Computed values

Ca2PbZrO6 in Fm-3m was studied in PBE (remark: without LO-TO splitting), where its highest Γ-point phonon frequency equals 803 cm-1.
ordered In0.5Ga0.5As in P3m1 was studied in PBEsol (remark: without LO-TO splitting), where its highest Γ-point phonon frequency equals 249 cm-1.
Zr3Te2S in R32 (-0.8% biaxial strain in the (0001) plane) was studied in BLYP (remark: without LO-TO splitting), where its highest Γ-point phonon frequency equals 231 cm-1.
Within EAM (force field), Cu2Pt in P-3m1 (remark: without LO-TO splitting) is found to have a highest Γ-point phonon frequency of 245 cm-1.
Within PBE+D3(BJ), PtZrSe4 in P2/c (remark: without LO-TO splitting) is found to have a highest Γ-point phonon frequency of 259 cm-1.
Within PBE, ordered ZnS0.5Se0.5 in P3m1 (+1.5% uniaxial strain along [11-20]) (remark: without LO-TO splitting) is found to have a highest Γ-point phonon frequency of 284 cm-1.
Within PET-OMat-S (machine-learned potential), ordered GeS0.5Te0.5 in Pm (+1.6% biaxial strain in the (001) plane, other dimensions held) (remark: without LO-TO splitting) is found to have a highest Γ-point phonon frequency of 262 cm-1.
FeLiN in P63mc (-0.75% uniaxial strain along [0001]) was studied in vdW-DF-C09 (remark: without LO-TO splitting), where its highest Γ-point phonon frequency equals 730 cm-1.
B1 cesium bromide was studied in PBE (remark: without LO-TO splitting), where its highest Γ-point phonon frequency equals 64 cm-1. In the lab, CsBr (Pm-3m) shows a highest zone-centre phonon of 76.39 cm⁻¹ (measured phonon dispersion).
rutile hafnium oxide was studied in PBEsol (remark: without LO-TO splitting), where its highest Γ-point phonon frequency equals 782 cm-1. Experimentally, HfO2 (monoclinic, P21/c) has a highest zone-centre phonon of 774 cm⁻¹ (highest Raman-active mode, Raman spectroscopy).
Al3Sb2As in I-4m2 was studied in optB88-vdW (remark: without LO-TO splitting), where its highest Γ-point phonon frequency equals 347 cm-1.
Within PBEsol, Ta2O5 (tantalum pentoxide) in Cmmm (+1.6% biaxial strain in the (001) plane) (remark: without LO-TO splitting) is found to have a highest Γ-point phonon frequency of 780 cm-1.
Hg2BaAs2 in I4/mmm was studied in PET-OMAD-S (machine-learned potential) (remark: without LO-TO splitting), where its highest Γ-point phonon frequency equals 115 cm-1.
AgSe in F-43m was studied in PET-OMat-S (machine-learned potential) (remark: without LO-TO splitting), where its highest Γ-point phonon frequency equals 153 cm-1.
Within LDA, CuBaTeF in P4/nmm (remark: without LO-TO splitting) is found to have a highest Γ-point phonon frequency of 258 cm-1.
GeSi5 in P3m1 was studied in Tersoff (force field) (remark: without LO-TO splitting), where its highest Γ-point phonon frequency equals 527 cm-1.